{"compound": "Ti6ZnAl intermetallic", "space_group": "Pm-3", "method": "r2SCAN", "volume [Å³ per atom]": 16}
{"compound": "CuAgCdGeSTe3", "space_group": "P1", "method": "MACE-MPA-0 (machine-learned potential)", "volume [Å³ per atom]": 29}
{"compound": "Au2CuAgS8 (gold copper silver sulfide)", "space_group": "P2", "method": "r2SCAN", "volume [Å³ per atom]": 20}
{"compound": "BaSn2O3 (barium tin oxide)", "space_group": "C2/c", "method": "HSE06", "volume [Å³ per atom]": 21}
{"compound": "In5GaP2Sb4", "space_group": "Cm", "method": "r2SCAN", "volume [Å³ per atom]": 31}
{"compound": "ordered ZrTe0.25Se0.75", "space_group": "Pmm2", "method": "HSE06", "volume [Å³ per atom]": 21}
{"compound": "MnCoCuNi intermetallic", "space_group": "Pmmm", "method": "PET-OMat-S (machine-learned potential)", "volume [Å³ per atom]": 12}
{"compound": "Sr5Ca2 intermetallic", "space_group": "C2/c", "method": "PET-OMAD-S (machine-learned potential)", "volume [Å³ per atom]": 49}
{"compound": "Sc8C2O", "space_group": "C2/m", "method": "PBEsol", "volume [Å³ per atom]": 17}
{"compound": "USiO4", "space_group": "I41/a", "method": "PBEsol", "volume [Å³ per atom]": 11, "measured": "USiO4 (I41/amd): volume = 12.77 Å³/atom (diffraction)"}
{"compound": "CaLa4N4 (calcium lanthanum nitride)", "space_group": "I4/m", "method": "WC", "volume [Å³ per atom]": 20}
{"compound": "InSe (indium selenide)", "space_group": "R-3m", "method": "HSE06+D3", "volume [Å³ per atom]": 30}